NbTlNa2O4 in I-42m / hybrid DFT (HSE06) / computed minimum direct band gap: 4.710 eV
ZrSe2 in P63mc / optB88-vdW / computed minimum direct band gap: 1.051 eV [experimental value: ZrSe2 (P-3m1): smallest direct gap = 1.61 eV]
Ge2BiGaTe5 in Cm / vdW-DF2 / computed minimum direct band gap: 0.635 eV
InBiTa2O8 in P-1, +1.6% biaxial strain in the (001) plane, other dimensions held / hybrid DFT (HSE06) / computed minimum direct band gap: 4.440 eV / strain energy: 6.538 meV atom⁻¹ / average in-plane stress (σ_xx + σ_yy)/2 (tensile > 0): 4.877 GPa
RbCsS in P63/mmc / TASK / computed minimum direct band gap: 4.420 eV
Sc2CdSe4 in P-42m / DD-r²SCANH / computed minimum direct band gap: 3.429 eV
Cu2ScLaO2Te2 in P4mm / hybrid DFT (HSE06) / computed minimum direct band gap: 1.827 eV
CdLiPTe4 in I-4, -1.6% uniaxial strain along [110] / MGGAC / computed minimum direct band gap: 1.822 eV